Formula, Symmetry, System, Functional, Result, measured
HfPt2Ga, P63/mmc, -, HSE06 hybrid DFT, calculated band gap 0.0 eV, -
chalcopyrite CuInS2, I-42d, +3% biaxial strain in the (001) plane, PET-MAD-S 1.6 (machine-learned potential), mean atomic volume 22 Å^3/atom, unstrained CuInS2 (I-42d): volume = 21.22 Å³/atom (diffraction)